{"compound": "Tl2NiPdCl6", "space_group": "Fm-3m", "method": "r²SCAN+U", "volume per atom [Å^3/atom]": 23.6}
{"compound": "monoclinic Tl3AmSe3", "space_group": "P2_1/m", "method": "r²SCAN+rVV10", "volume per atom [Å^3/atom]": 32.2}
{"compound": "VBr3F6", "space_group": "P-1", "method": "r²SCAN+rVV10", "volume per atom [Å^3/atom]": 18.8}
{"compound": "Pt2CuZn", "space_group": "Cmmm", "method": "r2SCAN", "volume per atom [Å^3/atom]": 13.8}
{"compound": "hexagonal Sr2ZnAs2", "space_group": "P-6m2", "method": "r²SCAN+rVV10", "volume per atom [Å^3/atom]": 27.2}
{"compound": "monoclinic Ta3Nb4Au2", "space_group": "C2/m", "method": "r2SCAN", "volume per atom [Å^3/atom]": 17.8}
{"compound": "Na3Fe(BO3)(PO4)", "space_group": "P21/m", "method": "r²SCAN+U", "volume per atom [Å^3/atom]": 11.6}
{"compound": "orthorhombic SrPd5Sn3", "space_group": "Cmcm", "method": "r2SCAN", "volume per atom [Å^3/atom]": 21.2}
{"compound": "Ga4SnSb2Te", "space_group": "I-42m", "method": "r²SCAN+rVV10", "volume per atom [Å^3/atom]": 29.0}
{"compound": "SrLa2SnO", "space_group": "P4/mmm", "method": "r²SCAN+rVV10", "volume per atom [Å^3/atom]": 25.9}
{"compound": "monoclinic Er5Ru2O12", "space_group": "C2/m", "method": "r2SCAN", "volume per atom [Å^3/atom]": 12.7}
{"compound": "monoclinic Pd2Pt2Au3", "space_group": "C2/m", "method": "r2SCAN", "volume per atom [Å^3/atom]": 16.1}
{"compound": "rhombohedral La3Rh7Au2", "space_group": "R-3m", "method": "r2SCAN", "volume per atom [Å^3/atom]": 18.7}
{"compound": "Na2Pd(NO2)4", "space_group": "Pna21", "expt.": "volume 13.28 Å³/atom (diffraction)", "method": "r2SCAN", "volume per atom [Å^3/atom]": 13.1}
{"compound": "Tl3Sc2SbSe6", "space_group": "C2/m", "method": "r²SCAN+rVV10", "volume per atom [Å^3/atom]": 26.6}
{"compound": "monoclinic Y2ScHfAs4", "space_group": "P2/m", "method": "r2SCAN", "volume per atom [Å^3/atom]": 22.1}
{"compound": "tetragonal NiMnN2", "space_group": "I-42d", "method": "r2SCAN", "volume per atom [Å^3/atom]": 10.2}
{"compound": "orthorhombic Tl3Al2(PO4)3", "space_group": "Pnma", "method": "r2SCAN", "volume per atom [Å^3/atom]": 14.2}
{"compound": "tetragonal NdRuSi", "space_group": "P4/nmm", "expt.": "volume 19.98 Å³/atom (diffraction)", "method": "r2SCAN", "volume per atom [Å^3/atom]": 20.6}
{"compound": "monoclinic Co2Ni5Pt4", "space_group": "C2/m", "method": "r2SCAN", "volume per atom [Å^3/atom]": 12.8}
{"compound": "half-Heusler TmNiBi", "method": "r2SCAN", "volume per atom [Å^3/atom]": 21.5}
{"compound": "tetragonal CaPd4Si4", "space_group": "P4_2/nmc", "method": "r2SCAN", "volume per atom [Å^3/atom]": 16.5}
{"compound": "rhombohedral Mg4RhPt2", "space_group": "R-3m", "method": "r2SCAN", "volume per atom [Å^3/atom]": 17.2}
{"compound": "K2Sc(CO3)(PO4)", "space_group": "P21/m", "method": "r2SCAN", "volume per atom [Å^3/atom]": 15.7}